{"compound": "amorphous Si₃N₄, surface groups: 4.3 NH₂/nm² + 4.3 NH/nm²", "system": "reaction [C2H3O2]* + Hf(MeCp)2Me(OMe) → Me* + [C2H3O2]Hf(MeCp)2(OMe) (Hf(MeCp)2Me(OMe) = methoxo(methyl)bis(methylcyclopentadienyl)hafnium) at a full inhibitor layer of acetic acid (bound by AcOH + NH2* → C2H3O2* + NH3; 4.3 per nm²), 1.16 nm² cell", "method": "HSE06-D3(BJ)//r2SCAN+rVV10", "remark": "not checked against measurements; its edge-sharing tetrahedra may be unusually reactive; one patch of a glass that a learned potential made; the slab has a lower form", "reaction energy from the separated reactants to the adsorbed products [eV]": -0.48}
{"compound": "amorphous ternary oxide containing indium and zinc in a mole ratio of 2 to 1", "system": "In atom (bonded to 6 O at 2.11 to 2.40 Å), defect-free, quenched sample 2", "method": "r2SCAN with semicore states", "remark": "such values missed their lab check, which had only other elements; a learned potential made the glass", "C_Q (e²qQ/h) of ¹¹⁵In [MHz]": -201}
{"compound": "zinc-blende AlAs", "space_group": "F-43m", "system": "Sn on As's site", "method": "hybrid DFT (HSE06)", "remark": "not checked against measurements", "most positive stable charge state [e]": 1, "lowest stable charge state [e]": -1}
{"compound": "rock salt-type Al₀.₇₅Sc₀.₂₅N:In (8.33% of cations)", "system": "stress-free, one quasi-random Al32Sc12In4N48 cell", "method": "HSE06 on r2SCAN+rVV10 geometries", "remark": "not checked against measurements", "valence band offset relative to the wurtzite phase (anion-aligned) [eV]": 0.89, "lowest unoccupied level relative to that of the wurtzite phase, aligned at the anions [eV]": -0.40}
{"compound": "Al3Sc", "system": "(332) surface, L12 structure, unreconstructed, vicinal to (111), lowest-energy edge termination in PBEsol at midway chemical potentials, whose least coordinated atom is Al with 7 neighbours, with 0.33 fewer Sc atoms per period than the crystal and its terraces would have", "method": "LDA on rescaled PBEsol geometries", "remark": "not checked against measurements", "surface energy per unit area (chemical potentials midway between the pure elements' limits) [J/m2]": 1.59}
{"compound": "TiSi₂", "space_group": "Fddd, No. 70", "system": "Cl interstitial defect (Clᵢ), Cl takes a site of Si and pushes that atom out, under 1 bar of Cl2, if no compound forms", "method": "RPBE on rescaled r2SCAN geometries", "remark": "not checked against measurements", "base-10 logarithm of the solid solubility of chlorine at 100 °C in atoms per matrix atom": -56.9, "base-10 logarithm of the solid solubility of chlorine at 400 °C in atoms per matrix atom": -33.6, "base-10 logarithm of the solid solubility of chlorine at 800 °C in atoms per matrix atom": -22.7}
{"compound": "amorphous ternary oxide containing indium and zinc in a mole ratio of 1 to 2", "system": "O atom (bonded to 2 In and 2 Zn; 2.75 Å from the defect) at an O vacancy holding one H (charge -1; as H on metal; the missing O was bonded to 4 In; nearest metals In at 1.9 Å, In at 2.2 Å, In at 2.3 Å, In at 2.7 Å and Zn at 2.9 Å)", "method": "DFT (r2SCAN)", "remark": "such values missed their lab check; a learned potential made the glass; it may ionize in a larger cell; metals trap two of the electrons, and in HSE06 such forms are almost never as stable as charge +1", "electric quadrupole coupling constant C_Q of the O-17 nucleus [MHz]": 1.01, "quadrupolar asymmetry": 0.80}
{"compound": "one Cu atom on free-standing monolayer 1H-WS2 with two neighbouring empty S columns", "system": "where it lands", "method": "r2SCAN+rVV10", "QB(Cu) [e]": 0.10, "local magnetic moment on the Cu atom from Hirshfeld partitioning [Bohr magnetons]": 0.06, "spin moment of the whole cell (N↑ − N↓) [Bohr magnetons]": 1, "nearest-neighbor Cu–W distance [Å]": 2.56}
{"compound": "reaction Me-amd* → CH3NC(CH3)NCH2* + H* on Ni-terminated δ-Ni2Si(100) (axes b < a < c)", "system": "Me-amd: N,N'-dimethylacetamidinate", "method": "RPBE//rev-vdW-DF2", "remark": "not checked against measurements", "ΔE_rxn (species adsorbed separately) [eV]": 0.27}
{"compound": "Pca2_1 HfO₂ (110) slab in vacuum (8 cation layers)", "system": "polar axis c, 2×1 cell, bare", "method": "r2SCAN+rVV10", "remark": "the same calculation in HSE06 missed its lab check; the k-mesh can miss a band edge", "ionization energy from the bulk VBM averaged over both surfaces [eV]": 6.25}
{"compound": "Si", "system": "Zn–Cu complex (Zn_{Si}–Cuᵢ), charge -1, atom: Zn with 4 Si at 2.27 to 2.44 Å and 1 Cu at 2.30 Å, part of the defect", "method": "r2SCAN ΔSCF", "remark": "such values missed their lab check, which had only other elements; one k-point can split like atoms by about 0.3 eV", "Zn 2p core-level binding energy shift relative to substitutional Zn on the Si site in charge state -2 [eV]": 0.70, "initial-state term of ΔEB(Zn 2p) (reference: Zn on the Si site, defect charge -2) [eV]": 0.66, "Zn 2p XPS shift due to final-state effects (referenced to zinc substituting for silicon in the -2 charge state) [eV]": 0.04}
{"compound": "amorphous In₂O₃", "system": "O atom (bonded to 4 In; 3.08 Å from the defect) at an O vacancy (charge 0; the missing O was bonded to 4 In; nearest metals In at 1.6 Å, In at 1.8 Å, In at 2.2 Å, In at 2.5 Å and In at 3.6 Å)", "method": "DFT (r2SCAN)", "remark": "such values missed their lab check; a learned potential made the glass", "electric quadrupole coupling constant C_Q of the O-17 nucleus [MHz]": -2.43, "quadrupolar asymmetry": 0.84}
{"compound": "surface reaction chain-C6(ads) → CCCCC(ads) + C(ads) on Mo(321)", "system": "chain-C6: a chain of bare carbon atoms", "method": "harmonic transition-state theory on optB88-vdW//rev-vdW-DF2", "remark": "the same calculation in rev-vdW-DF2 missed its lab check on barriers", "log10 of the forward rate coefficient in s⁻¹ at 200 °C": 1.4, "log10 of the forward rate coefficient in s⁻¹ at 300 °C": 3.4, "log10 of the forward rate coefficient in s⁻¹ at 400 °C": 4.8, "log10 of the reverse rate constant in s⁻¹ at 300 °C, per site at unit coverages": 0.5}
{"compound": "scission of surface-bound CH₃C(C)CH into surface-bound CH₃CCH and a carbon adatom on the Al/Co termination of CoAl(110)", "method": "harmonic transition-state theory on optB88-vdW//rev-vdW-DF2", "remark": "the same calculation in rev-vdW-DF2 missed its lab check on barriers", "log10 of the forward rate coefficient in s⁻¹ at 200 °C": 5.3, "log10 of the forward rate coefficient in s⁻¹ at 300 °C": 6.6, "log10 of the forward rate coefficient in s⁻¹ at 400 °C": 7.5, "log10 of the reverse rate constant in s⁻¹ at 300 °C, per site at unit coverages": 2.5}
{"compound": "CH₃CCH adsorbed on the Hf/N-terminated HfN(100) surface", "method": "rev-vdW-DF2", "remark": "the program warned about an electronic state", "minimum bond length from adsorbed-species carbon to surface hafnium [Å]": 2.27, "length of the C–H bond in the adsorbed state [Å]": 1.11, "longest C–C bond in the adsorbed species [Å]": 1.51}
{"compound": "NbNiTe5", "space_group": "Cmcm", "system": "axes a < b < c", "method": "DFT (r2SCAN)", "remark": "without dispersion, so weakly bound layers or chains may lie too far apart", "length of lattice vector a [Å]": 3.712, "b lattice parameter [Å]": 13.873, "c-axis lattice parameter [Å]": 15.141, "measured": "a = 3.656, b = 13.075, c = 15.111 Å (X-ray diffraction, on the paper's own axes)"}
{"compound": "neutral K atom interacting with a neutral Cd atom in vacuum", "system": "lowest electronic state found, relative to the separate atoms", "method": "scalar-relativistic r2SCAN", "remark": "not checked against measurements", "energy relative to the separated atoms at R = 0.25 Å [eV]": 9512.0, "energy relative to the separated atoms at R = 0.3 Å [eV]": 6351.7, "energy relative to the separated atoms at R = 0.35 Å [eV]": 4297.5, "energy relative to the separated atoms at R = 0.4 Å [eV]": 3010.8, "energy relative to the separated atoms at R = 0.45 Å [eV]": 2181.3, "energy relative to the separated atoms at R = 0.5 Å [eV]": 1622.4}
{"compound": "neutral Mo atom interacting with a neutral Rh atom in vacuum", "system": "lowest electronic state found", "method": "scalar-relativistic r2SCAN", "HOMO level at 1.3 Å separation [eV]": -3.69, "HOMO level at 1.4 Å separation [eV]": -3.73, "HOMO level at 1.5 Å separation [eV]": -3.77, "HOMO level at 1.6 Å separation [eV]": -3.81, "HOMO level at 1.8 Å separation [eV]": -3.83, "HOMO level at 2 Å separation [eV]": -3.70}
{"compound": "α-cristobalite SiO₂ cut along the (101) plane and hydroxylated to 4.9 Q³ Si–OH groups per nm²", "system": "etch step (*O)3SiF + CH3F(g) → (*O)2SiF2 + *OCH3 (CH3F breaking the Si-O back bond), 1.63 nm² cell", "method": "HSE06-D3(BJ)//r2SCAN+rVV10", "remark": "not checked against measurements", "E_ads = E(surface + reactant) − E(surface) − E(reactant) [eV]": -0.41, "ΔE_rxn from isolated reactants to product [eV]": 0.28}
{"compound": "Be and Sn co-doped wurtzite GaN (16.7% and 16.7% of cation sites, respectively)", "system": "stress-free, one quasi-random Ga32Be8Sn8N48 cell, uniform polarization reversal through the layered hexagonal structure", "method": "DFT-PBEsol", "remark": "the same calculation in r2SCAN+rVV10 missed its lab check; real films switch at far lower fields", "ideal coercive field from the steepest point of the switching energy profile, forward [MV/cm]": 31.7, "backward intrinsic coercive field (maximum-slope estimate from the switching path) [MV/cm]": 31.1}
{"compound": "gas-phase ion-pair formation e⁻ + Pt(MeCp)Me3 → Pt(MeCp)Me2⁺ + CH3⁻ + e⁻", "method": "ωB97M-V//ωB97X-D3(BJ)", "remark": "not checked against measurements", "thermodynamic energy threshold E_thr at 0 K [eV]": 8.90}
{"compound": "gas-phase dissociative electron attachment e⁻ + Rh(MeCp)(C2H4) → Rh(MeCp)⁻ + C2H4", "method": "ωB97M-V//ωB97X-D3(BJ)", "remark": "not checked against measurements", "thermodynamic energy threshold E_thr at 0 K [eV]": 1.27}
{"compound": "ScAl₇N₈", "space_group": "Cm, No. 8", "system": "P substitutional on N (PN), an ordered alloy, on the 2a site with 4 Al neighbours at a mean 1.94 Å", "method": "DD-RSH-CAM", "zero-phonon line energy E_ZPL for capture of an electron by the defect with charge +1 [eV]": 4.42, "E_rel (e⁻ capture at q = +1) [eV]": 0.91, "average phonon energy for electron capture in charge state +1 [meV]": 60, "lower bound to the Huang-Rhys S factor for electron capture at a centre in charge state +1": 15.0, "classical ΔEb for nonradiative electron capture at charge +1 [eV]": 3.42, "emission peak energy for radiative electron capture in charge state +1 [eV]": 3.52}
{"compound": "the (11-25)[1-100] symmetric tilt grain boundary in hcp Hf", "method": "DFT (r2SCAN)", "remark": "a lower structure may exist; may depend on the cell's size", "largest interstitial void radius, measured to the nearest nucleus [Å]": 2.42}